Computed values

Calculations on monoclinic lithium zirconate with vdW-DF-cx yield a lattice constant a of 5.340 Å, a lattice constant b of 9.061 Å, a lattice constant c of 5.370 Å and a cell angle β of 111.36 degrees. In the lab, it shows a = 5.422, b = 9.022, c = 5.419 Å (neutron powder diffraction, on the paper's own axes).
With PBEsol, we obtain for orthorhombic platinum silicide (Pnma) a lattice constant a of 5.573 Å, a lattice constant b of 3.610 Å and a lattice constant c of 5.920 Å. Experimentally, it has a = 5.577, b = 3.587, c = 5.916 Å (diffraction, on the paper's own axes).
Calculations on monoclinic copper germanium sulfide (Cc) with r²SCAN yield a lattice constant a of 6.423 Å, a lattice constant b of 11.211 Å, a lattice constant c of 6.443 Å and a cell angle β of 109.05 degrees. In experiments on it, a = 5.3 Å (on the paper's own axes).
With r²SCAN, we obtain for full-Heusler Cu2MnIn a lattice constant a of 6.177 Å. Experiment gives it a = 6.21 Å (L2_1 Heusler).
With rev-vdW-DF2, we obtain for CsTbCdSe3 (Cmcm) a lattice constant a of 4.260 Å, a lattice constant b of 15.843 Å and a lattice constant c of 11.083 Å. When it is measured, a = 4.261, b = 15.832, c = 11.11 Å (153 K, diffraction, on the paper's own axes).
Calculations on rock-salt thulium monotelluride (Fm-3m) (4f electrons in the valence) with HSEsol yield a lattice constant a of 6.325 Å. In experiments on TmTe (Fm-3m), a = 6.354 Å (rocksalt).
With revTPSS, we obtain for MnGa4 (Im-3m) a lattice constant a of 5.526 Å. In the lab, it shows a = 5.596 Å (cubic PtHg4 type, 300 K, powder X-ray diffraction).
With rVV10, we obtain for tetragonal zircon bismuth vanadate (I41/amd) a lattice constant a of 7.379 Å and a lattice constant c of 6.534 Å. Experimentally, it has a = 7.305, c = 6.463 Å (300 K, synchrotron powder XRD).
With HSE06+D3, we obtain for marcasite-type chromium diantimonide (remark: D3 may have made this false) a lattice constant a of 6.042 Å, a lattice constant b of 6.848 Å and a lattice constant c of 3.211 Å. In the lab, it shows a = 6.027, b = 6.874, c = 3.272 Å (diffraction, on the paper's own axes).
With HSE06, we obtain for KYbSiS4 (P21) a lattice constant a of 6.373 Å, a lattice constant b of 6.591 Å, a lattice constant c of 8.639 Å and a cell angle β of 107.08 degrees. In experiments on it, a = 6.316, b = 6.557, c = 8.571 Å (single crystal, 298 K, single-crystal X-ray diffraction, on the paper's own axes).
Calculations on tetragonal CeC2 (I4/mmm) with LDA yield a lattice constant a of 3.679 Å and a lattice constant c of 6.219 Å. Experiment gives CeC2 (I4/mmm) a = 3.88, c = 6.49 Å (C11).
With r2SCAN+D4, we obtain for cubic barium fluoride (Fm-3m) a lattice constant a of 6.183 Å. As measured, BaF2 (Fm-3m) has a = 6.2 Å.
Calculations on CeRhIn5 (P4/mmm) with r²SCAN yield a lattice constant a of 4.686 Å and a lattice constant c of 7.530 Å. Experiment gives it a = 4.653, c = 7.538 Å (tetragonal HoCoGa5 type, single crystal, powder x-ray diffraction).
With optB86b-vdW, we obtain for Sc5Ga3 (P63/mcm) a lattice constant a of 8.043 Å and a lattice constant c of 5.885 Å. In the lab, Sc5Ga3 (P63/mcm) shows a = 8.067, c = 6.036 Å (Si3Mn5 type).
With BLYP, we obtain for cubic silver tungstate a lattice constant a of 9.635 Å. Experiment gives it a = 9.35 Å (powder).
With BEEF-vdW, we obtain for chalcopyrite copper aluminum disulfide (I-42d) a lattice constant a of 5.374 Å and a lattice constant c of 10.570 Å. Measurements on it find a = 5.31 Å (chalcopyrite, X-ray diffraction).
Calculations on C15 LuFe2 with RPBE yield a lattice constant a of 7.241 Å. When LuFe2 (Fd-3m) is measured, a = 7.218 Å (MgCu2 type).
Calculations on A15 Mo3Ga with r2SCAN+D3 yield a lattice constant a of 4.917 Å. When it is measured, a = 4.943 Å (β-W type).
With HSEsol, we obtain for alpha-ferric oxide (R-3c) a lattice constant a of 4.988 Å and a lattice constant c of 13.626 Å. When it is measured, a = 5.035 Å (hematite).
With PBE, we obtain for CsNbB2O6 (Pmn21) a lattice constant a of 7.630 Å, a lattice constant b of 4.080 Å and a lattice constant c of 9.869 Å. As measured, it has a = 7.527, b = 3.988, c = 9.717 Å (diffraction, on the paper's own axes).
Calculations on cesium manganese bromide (P63/mmc) with HSE06+D3 yield a lattice constant a of 7.556 Å and a lattice constant c of 6.392 Å. When it is measured, a = 7.609 Å (CsNiCl3 type).
With MS2, we obtain for rhodochrosite (manganese carbonate) (R-3c) a lattice constant a of 4.768 Å and a lattice constant c of 15.616 Å. As measured, it has a = 4.777, c = 15.66 Å (rhodochrosite, synthetic).
With revPBE, we obtain for barium disilicate (Pnma) a lattice constant a of 13.800 Å, a lattice constant b of 7.858 Å and a lattice constant c of 4.767 Å. Experiment gives BaSi2O5 (Pnma) a = 13.53, b = 7.69, c = 4.63 Å (diffraction, on the paper's own axes).
Calculations on Li3Al2 (R-3m) with SCAN yield a lattice constant a of 4.448 Å and a lattice constant c of 14.096 Å. In the lab, it shows a = 4.482, c = 14.18 Å (powder X-ray diffraction).
With PBE0, we obtain for celestine (strontium sulfate) a lattice constant a of 8.370 Å, a lattice constant b of 5.409 Å and a lattice constant c of 6.901 Å. Experimentally, it has a = 8.36 Å (synchrotron powder XRD, on the paper's own axes).
Calculations on orthorhombic lead hafnate (Pbam) with LAK yield a lattice constant a of 5.924 Å, a lattice constant b of 11.824 Å and a lattice constant c of 8.276 Å. Measurements on it find a = 5.858, b = 11.722, c = 8.225 Å (diffraction, on the paper's own axes).
Calculations on akermanite dicalcium magnesium disilicate with revPBE yield a lattice constant a of 7.969 Å and a lattice constant c of 5.113 Å. When it is measured, a = 7.837, c = 5.011 Å (akermanite, powder, XRD Rietveld refinement).
With HSE06, we obtain for ZrS3 (P21/m) a lattice constant a of 5.172 Å, a lattice constant b of 3.633 Å, a lattice constant c of 9.690 Å and a cell angle β of 96.55 degrees. Measurements on it find a = 5.111, b = 3.618, c = 8.973 Å (powder XRD at room temperature, on the paper's own axes).
With RPBE, we obtain for orthorhombic lanthanum indate a lattice constant a of 6.050 Å, a lattice constant b of 8.450 Å and a lattice constant c of 5.815 Å. Measurements on it find a = 5.933, b = 8.22, c = 5.712 Å (powder XRD, on the paper's own axes).
Calculations on Tl4PbTe3 (I4/mcm) with PBEsol yield a lattice constant a of 8.752 Å and a lattice constant c of 13.040 Å. As measured, it has a = 8.849, c = 13.059 Å (diffraction).
Calculations on erbium chloride (C2/m) with rev-vdW-DF2 yield a lattice constant a of 6.760 Å, a lattice constant b of 11.666 Å, a lattice constant c of 6.356 Å and a cell angle β of 110.71 degrees.
Calculations on Ti2CS (P63/mmc) with HSE06+D3 yield a lattice constant a of 3.130 Å and a lattice constant c of 11.028 Å. In experiments on Ti2CS (P63/mmc), a = 3.21, c = 11.22 Å (MAX phase).